First-principles data

Q: What does r2SCAN give for HfMn₉Mo₂ (Cm)?
A: The net spin magnetic moment including spin–orbit interaction is 3.99 μB per formula unit.

When KCuCrF6 (P21/c) is measured, the volume is 13.50 Å³/atom (diffraction).
Q: What does r2SCAN+U give for KCuCrF6 (P21/c)?
A: The average volume per atom is 13.4 Å³/atom.